First-principles data

Calculations on TiSn3S8 (P3m1) (-1% uniaxial strain along [1-100]) with SevenNet-l3i5+D3(BJ) (machine-learned potential) yield a volume of 22 A^3/atom.

With PBEsol, we obtain for CaTiIrAl (P4/nmm, tetragonal) (-1% (110) biaxial strain) a volume of 17 A^3/atom.

Calculations on Cd3Mg2Se4Te (R3m) with BEEF-vdW yield a volume of 31 A^3/atom.

Calculations on LaLu5Ru4Ni2 (I4/mmm, tetragonal) with PBEsol yield a volume of 18 A^3/atom.

Calculations on HfSnSe2Te2 (Cm, monoclinic) with rVV10 yield a volume of 30 A^3/atom.

With HSE06, we obtain for Sc4RhCo2Zn (R-3m) (remark: doubtful: a missing or small moment may come from starting with too little spin, or none) a volume of 16 A^3/atom.

With SG4, we obtain for MgGa2SiAs4 (Ama2, orthorhombic) a volume of 23 A^3/atom.

Calculations on PtPd2Au (P4/mmm, tetragonal) (+1% (001) biaxial strain) with r2SCAN+SOC yield a volume of 16 A^3/atom.

Calculations on Ca8Pd5AuZn2 (Fmm2, orthorhombic) (Fmm2 ordering, 33% unlike pairs) with PBEsol yield a volume of 24 A^3/atom.

With r2SCAN, we obtain for Ti2WAl2 (C2/m, monoclinic) (+1.2% (001) biaxial strain) a volume of 16 A^3/atom.

With MACE-MPA-0 (machine-learned potential), we obtain for Pb3CdSe4 (P4/mmm, tetragonal) (+2% (100) biaxial strain) a volume of 29 A^3/atom.

Calculations on Ir2C (Pnnm, orthorhombic) with PBEsol yield a volume of 12 A^3/atom.

Calculations on HfTe3Se (Ama2, orthorhombic) with r2SCAN yield a volume of 31 A^3/atom.

With HSE06, we obtain for ZrTlAl2 (P4/mmm, tetragonal) a volume of 19 A^3/atom.

Calculations on ordered GaSe0.5S0.5 (Cm, monoclinic) with HSE06+D3 yield a volume of 25 A^3/atom.

Calculations on KBa2BiO5 (Immm, orthorhombic) (-1.5% (010) biaxial strain) with LAK yield a volume of 19 A^3/atom.

Calculations on Ta5Nb2 (I4/mmm) (-3% biaxial strain in the (001) plane) with PBEsol yield a volume of 17 A^3/atom.

Calculations on AuSnSb (P-43m) with PET-OMAD-S (machine-learned potential) yield a volume of 25 A^3/atom.

Calculations on NbW7 (P4/mmm, tetragonal) with GFN1-xTB (tight binding) yield a volume of 17 A^3/atom.

In the lab, C6Al2Cl10N2S4 (P-1) shows a volume of 22.63 Å³/atom (293 K, diffraction). Calculations on C6Al2Cl10N2S4 (P-1) with r2SCAN+D4 yield a volume of 22 A^3/atom.

With PBEsol, we obtain for Pd6AuCu (P4/mmm, tetragonal) a volume of 14 A^3/atom.

With r2SCAN, we obtain for WGeSi2O8 (P3, trigonal) a volume of 18 A^3/atom.

With HSE06, we obtain for NaLaZr2O6 (R3, rhombohedral) (-0.75% [1-100] uniaxial strain) a volume of 13 A^3/atom.

With LAK, we obtain for TaPtSi (P-62m, hexagonal) a volume of 15 A^3/atom.